Calculated properties

SnAuAs (P3m1, no. 156), substitutional lead impurity at the tin site, 1 in 9 / BEEF-vdW / density of states within about 0.4 eV of the Fermi level: 0.523 states/eV per atom
Rh2PtS4 (I41/amd, no. 141) / DFT-LDA / density of states within about 0.4 eV of the Fermi level: 0.536 states/eV per atom
AuMg2BaSi (I4mm, no. 107) / r2SCAN meta-GGA / density of states within about 0.4 eV of the Fermi level: 0.393 states/eV per atom
Pt3CoFe2 (P4/mmm, no. 123), substitutional palladium impurity at the platinum site (site 3 of 4), 16.7% Pd / optB86b-vdW / density of states within about 0.4 eV of the Fermi level: 0.946 states/eV per atom / spin polarisation near the Fermi level: -44.02 % / net spin moment of the cell: 16.95 μB / largest spin moment on one atom: 2.825 μB
Ga2RuHf6 (P-62m, no. 189) / r2SCAN meta-GGA / density of states within about 0.4 eV of the Fermi level: 0.900 states/eV per atom
Sr2Lu2CP2 (P-6m2), neutral C vacancy, under -0.75% of biaxial strain in the (0001) plane (on the ordered crystal's own axes), 28-atom cell / r²SCAN+rVV10 / density of states within about 0.4 eV of the Fermi level: 0.328 states/eV per atom
Heusler AlCo2Ti (Fm-3m, no. 225) / AM05 / density of states within about 0.4 eV of the Fermi level: 0.699 states/eV per atom / spin polarisation near the Fermi level: 19.35 % / largest spin moment on one atom: 0.398 μB [experiment: ordered moment = 0.35 μB (for Co)]
Zn2Pt3La2 (P21/m, no. 11) / HSE06 hybrid DFT / density of states within about 0.4 eV of the Fermi level: 0.431 states/eV per atom
Al3Cu8 (C2/m, no. 12) / HSE06 hybrid DFT / density of states within about 0.4 eV of the Fermi level: 0.214 states/eV per atom
Bi3Te2Se2 (C2/m, no. 12), substitutional bromine impurity at the selenium site, 16.7% Br / DFT-LDA / density of states within about 0.4 eV of the Fermi level: 0.408 states/eV per atom
Ir2CaSi (I41/amd, no. 141), neutral silicon vacancy, 32-atom cell / r2SCAN meta-GGA / density of states within about 0.4 eV of the Fermi level: 0.506 states/eV per atom
Sn2GeSi9 (P3m1), As substituting for Ge, 1 in 4 / r2SCAN meta-GGA / density of states within about 0.4 eV of the Fermi level: 0.143 states/eV per atom
ZnRhTi (P-3m1, no. 164), substitutional hafnium impurity at the titanium site, 1 in 12 / DFT-LDA / density of states within about 0.4 eV of the Fermi level: 0.586 states/eV per atom
Ni4MoTi3Si4 (Pm, no. 6), neutral antisite titanium on the nickel sublattice (site 1 of 4), 24-atom cell / r2SCAN meta-GGA / density of states within about 0.4 eV of the Fermi level: 0.617 states/eV per atom
Cr2HgSe4 (I41/amd, no. 141) / r²SCAN+rVV10 / density of states within about 0.4 eV of the Fermi level: 0.095 states/eV per atom / spin polarisation near the Fermi level: 60.07 % / largest spin moment on one atom: 3.072 μB [experiment: Cr2HgSe4 (Fd-3m): ordered moment = 3 μB (for Cr, 2 K, saturation magnetization per Cr ion)]
LaRu2Ga2B (P4/mmm) / TM / density of states within about 0.4 eV of the Fermi level: 0.356 states/eV per atom
Sn4GeC3 (Cm) / DFT (PBEsol) / density of states within about 0.4 eV of the Fermi level: 0.219 states/eV per atom
CuIr3Hf4 (Pmm2, no. 25) / r2SCAN meta-GGA / density of states within about 0.4 eV of the Fermi level: 0.572 states/eV per atom
AgAu5 (P-6m2, no. 187) / WC / density of states within about 0.4 eV of the Fermi level: 0.269 states/eV per atom
AlFe3 (Fm-3m, no. 225), substitutional gallium impurity at the iron site (next to 8 Fe), 8.33% Ga / r2SCAN meta-GGA / density of states within about 0.4 eV of the Fermi level: 0.778 states/eV per atom / spin polarisation near the Fermi level: -55.62 % / net spin moment of the cell: 26.85 μB / largest spin moment on one atom: 2.703 μB
Ni2MoSi3 (R3m, no. 160), substitutional rhenium impurity at the molybdenum site, 1 in 4 / DFT-LDA / density of states within about 0.4 eV of the Fermi level: 0.496 states/eV per atom
CuIr7 (Fm-3m, no. 225), substitutional lithium impurity at the copper site, 1 in 4 / TM / density of states within about 0.4 eV of the Fermi level: 1.085 states/eV per atom
MoWS2Te2 (P21/m, no. 11) / optB88-vdW / density of states within about 0.4 eV of the Fermi level: 0.320 states/eV per atom
YCa8 (I4/mmm, no. 139), neutral antisite yttrium on the calcium sublattice (next to 10 Ca and 2 Y), 27-atom cell / r2SCAN meta-GGA / density of states within about 0.4 eV of the Fermi level: 1.280 states/eV per atom
NiTi2 (Fd-3m, no. 227), substitutional magnesium impurity at the titanium site (14-fold site), 1 in 16 / optPBE-vdW / density of states within about 0.4 eV of the Fermi level: 1.409 states/eV per atom
V5Si3 (P63/mcm, no. 193), substitutional niobium impurity at the vanadium site (15-fold site), 1 in 20 / DFT (PBEsol) / density of states within about 0.4 eV of the Fermi level: 0.818 states/eV per atom / largest spin moment on one atom: 0.000 μB
NbTaC (P3m1, no. 156), substitutional vanadium impurity at the niobium site, 25% V / DFT (PBEsol) / density of states within about 0.4 eV of the Fermi level: 0.412 states/eV per atom
Nb2WMo (F-43m), neutral Nb-on-Mo antisite, 32-atom cell / HSE06 hybrid DFT / density of states within about 0.4 eV of the Fermi level: 0.561 states/eV per atom
Mg2Pt3Pd8 (P-1), neutral Pt-on-Pd antisite (next to 2 Mg, 8 Pd and 2 Pt), 26-atom cell / HSE06 hybrid DFT / density of states within about 0.4 eV of the Fermi level: 0.761 states/eV per atom
Au7Pd (Fm-3m, no. 225), neutral native palladium interstitial, 32-atom cell / TM / density of states within about 0.4 eV of the Fermi level: 0.317 states/eV per atom
IrMo3 (Pm-3n, no. 223), substitutional lead impurity at the iridium site, 1 in 8 / HSE06 hybrid DFT / density of states within about 0.4 eV of the Fermi level: 0.812 states/eV per atom
Nb3In (Pm-3n) / r²SCAN+SOC / density of states within about 0.4 eV of the Fermi level: 1.252 states/eV per atom